Computed values

DFT-PBEsol gives a neutral indium vacancy defect (VIn) in Cu2InGaTe4 [No. 82] (32-atom cell, from the pure elements) a formation enthalpy of 1.79 eV.
DFT-HSE06 predicts that TlInS2-II [R-3m] has a calculated Eg of 1.07 eV. In the lab, TlInS2 (monoclinic layered, C2/c) shows a band gap of 2.23 eV (300 K, optical measurements).
DFT-PBE gives the (100) SnCd2Te3 surface [No. 139] (6.6 Å film) a mean nearest-neighbor separation of 3.009 Å, a height difference between the highest and lowest nuclei in the film of 4.482 Å and a separation of the closest pair of atoms of 2.939 Å.
PET-MAD-S 1.6 (machine-learned potential) gives TiAl [No. 12] a cell volume per atom of 16.2 Å³/atom.
DFT-PBEsol predicts that a substitutional silicon impurity at the phosphorus site (SiP) in GaP (1 in 16) has an a-axis length of 5.444 Å, an average distance from the dopant site to its 4 nearest neighbors of 2.363 Å and a lattice volume change on a per-atom basis of 0.457 %.
rev-vdW-DF2 gives the (11-20) ordered Mo0.5W0.5N surface [No. 187] (5.7 Å film) a density of states N(E) averaged over approximately EF ± 0.2 eV of 0.421 states/eV per atom.
DFT-r2SCAN gives TaNb3AsP3 [No. 8] (remark: doubtful) a density of states N(E) averaged over approximately EF ± 0.2 eV of 0.125 states/eV per atom.
DFT (LDA) predicts that Mg2GeSiN4 [No. 7] has an orientationally averaged effective hole mass (harmonic average) of 1.581 m_e.
DFT-PBE gives Ta substituting for Ti (3-fold site) in Ti3W3Al2C4 [P-3m1] (1 in 12) a substitution energy of 0.93 eV.
revPBE predicts that AuAlTe2 [No. 160] has a density of states N(E) averaged over approximately EF ± 0.4 eV of 0.219 states/eV per atom.
DFT-PBE predicts that a substitutional vanadium impurity at the niobium site in anti-NiAs-type NbN (1 in 18) has a substitution energy of 0.37 eV.
PET-OMat-S (machine-learned potential) predicts that a neutral copper interstitial defect (Cu_i) in InAs (32-atom cell, In-rich) has a formation enthalpy of 1.09 eV.